Computed values

At the PBEsol0 level, InAlSbAs (space group P3m1) shows a theoretical minimum vertical band gap of 1.048 eV.

At the HSE level, a two-dimensional crystal of TeCrO6 (space group Pm, #6) (layer count 1) shows a theoretical minimum vertical band gap of 2.767 eV.

According to rev-vdW-DF2, a two-dimensional crystal of alpha-SnSe (layer count 1) has a theoretical minimum vertical band gap of 0.957 eV. In experiments on bulk SnSe (orthorhombic (GeS-type, Pnma)), the smallest direct gap is 1.07 eV (single crystal, 20 K, photoreflectance).

At the HSE level, the (11-20) facet of ordered Ga0.25Al0.75P0.75As0.25 (space group R3m, #160) (7.8 Å thick film) shows a theoretical minimum vertical band gap of 2.290 eV.

According to HSE06@PBE, the (1 1 0) facet of zinc-blende Si0.5Ge0.5 (H-capped slab of thickness 17.6 Å) has a theoretical minimum vertical band gap of 1.412 eV.

At the BLYP level, the (010) surface of ScAlN2 (space group C2/m) (4.5 Å film) shows a theoretical minimum vertical band gap of 0.506 eV.

At the r²SCAN level, a slab cut parallel to the (100) plane of ZrO2 (approximately 7 Å thick, with Se on the outermost O sites) shows a theoretical minimum vertical band gap of 0.473 eV.

According to PBE+D3, the (010) surface of SiSn (space group Imm2) (4.2 Å film, hydrogen-capped) has a theoretical minimum vertical band gap of 0.663 eV.

According to vdW-DF, the (10-10) surface of lonsdaleite (C) (space group P63/mmc) (8.7 Å film, hydrogen-capped) has a theoretical minimum vertical band gap of 3.060 eV. When bulk C (diamond, Fd-3m) is measured, the smallest direct gap is 7.4 eV (298 K).

According to DFT-LDA, a two-dimensional crystal of PbBrI (space group R3m, #160) (3L) has a theoretical minimum vertical band gap of 2.196 eV.

At the HSE03 level, the (11-20) surface of CdHgSSe (space group R3m) (4.2 Å film) shows a theoretical minimum vertical band gap of 2.200 eV.

According to HSE, the (11-20) surface of ScGaN2 (space group P3m1) (8.4 Å film) has a theoretical minimum vertical band gap of 2.856 eV.

At the r²SCAN level, ordered Mg0.25Cd0.75O (space group Amm2, #38) shows a theoretical minimum vertical band gap of 0.720 eV.

At the rev-vdW-DF2 level, a sheet of BAs (space group P3m1) (2 layers) shows a theoretical minimum vertical band gap of 0.651 eV. When bulk BAs (zinc blende, F-43m) is measured, the smallest direct gap is 4.12 eV (300 K, spectroscopic ellipsometry).

According to HSE06@PBE, the (110) surface of zinc-blende CdSe (space group F-43m) (11.0 Å film) has a theoretical minimum vertical band gap of 1.960 eV. In experiments on bulk CdSe (zincblende, F-43m), the band gap is 1.68 eV (298 K).

According to HSEsol, GaB2As3 (space group Cmc21, #36) has a theoretical minimum vertical band gap of 1.996 eV.

At the HSE06@PBE level, ordered W0.5Mo0.5SSe (space group Cm, #8) shows a theoretical minimum vertical band gap of 1.946 eV. As measured, W0.5Mo0.5SSe (alloy, P63/mmc) has an optical gap of 1.74 eV (nanostructure, UV-Vis absorbance).

At the r²SCAN+rVV10 level, a two-dimensional crystal of 3R-MoS2 (2L) shows a theoretical minimum vertical band gap of 1.816 eV.

According to PBE+D3(BJ), a sheet of GaTe (space group R3m) (2 layers) has a theoretical minimum vertical band gap of 1.268 eV. Experimentally, GaTe (P63/mmc) has a smallest direct gap of 1.45 eV (film, optical transmission).

At the HSE06@PBE level, the (1 1 0) facet of RbCl (space group Pm-3m, #221) (16.5 Å thick film) shows a theoretical minimum vertical band gap of 5.575 eV. Experimentally, bulk RbCl (NaCl type, Fm-3m) has a band gap of 8.2 eV.

At the HSE level, the (0001) surface of Y2O3 (space group R-3c) (10.1 Å film) shows a theoretical minimum vertical band gap of 3.523 eV. When bulk Y2O3 (bixbyite, Ia-3) is measured, the band gap is 5.5 eV.

At the HSE06@PBE level, a two-dimensional crystal of ordered InTe0.5Se0.5 (space group P63mc, #186) (2L) shows a theoretical minimum vertical band gap of 1.427 eV.

At the HSEsol level, the (1 0 0) facet of HfNF (space group Pmn21, #31) (5.0 Å thick film) shows a theoretical minimum vertical band gap of 3.215 eV.

At the DFT-LDA level, a sheet of 1T-HfS2 (space group P-3m1) (2 layers) shows a theoretical minimum vertical band gap of 1.824 eV.